r²SCAN run on NbV3W [C2/m] finished: B0 = 168 GPa
r²SCAN run on C2 Nb1 V2 [R-3m, #166] finished: Nb 4d electron count per atom (filled states) = 4.0, V 3d electron count per atom (filled states) = 3.8, band center ε_3d − EF of occupied V states = -2.56 eV, C 2p electron count per atom (filled states) = 3.3, band center ε_2p − EF of occupied C states = -4.67 eV
r2SCAN+rVV10 run on Rb4NaCuO2Se [P4/mmm] finished: volume per atom = 29 Å^3/atom
r2SCAN+rVV10 run on Rb2 Se4 Sr1 Zn2 [C2/m, #12] finished: mh* (∥ b) = 0.35 m0, hole effective mass perpendicular to the ab plane = 4.6 m0, effective hole mass parallel to a = 12 m0
r²SCAN run on Co1 Hf1 Rh1 Zr1 [F-43m, #216] finished: interband contribution to ε2 at 0.5 eV = 79, interband contribution to ε2 at 0.75 eV = 43, interband contribution to ε2 at 1 eV = 30, interband contribution to ε2 at 1.25 eV = 19, interband contribution to ε2 at 1.5 eV = 14, interband contribution to ε2 at 2 eV = 18
r²SCAN run on Ni2AuAl3 [P4/mmm] finished: B0 = 164 GPa
r2SCAN+rVV10 run on Cs3RbH4 [I4/mmm] finished: average volume of cesium atoms by Bader partitioning = 42.1 Å3, average volume of rubidium atoms by Bader partitioning = 32.8 Å3, average volume of hydrogen atoms by Bader partitioning = 20.2 Å3
r²SCAN run on As1 Hf1 Sb1 Ti1 [P-6m2, #187] finished: reflectance at 450 nm = 47 %, reflectance at 550 nm = 48 %, reflectance at 633 nm = 47 %, reflectance at 650 nm = 47 %
r²SCAN run on TiVWMo [F-43m] finished: volume per atom = 15 Å^3/atom
r²SCAN run on Ba1 O3 Te1 [P2₁/c, #14] finished: calculated min. direct gap = 4.32 eV, calculated energy gap including spin-orbit interaction = 4.26 eV [observed: smallest direct gap = 4.3 eV (powder, diffuse reflectance), band gap = 4.2 eV (powder, diffuse reflectance)]
r²SCAN run on Ag2 Ca1 Zn1 [Cmcm, #63] finished: E_f = -0.2 eV per atom
r2SCAN+rVV10 run on As2 P1 Sn4 [I-42m, #121] finished: B0 = 41 GPa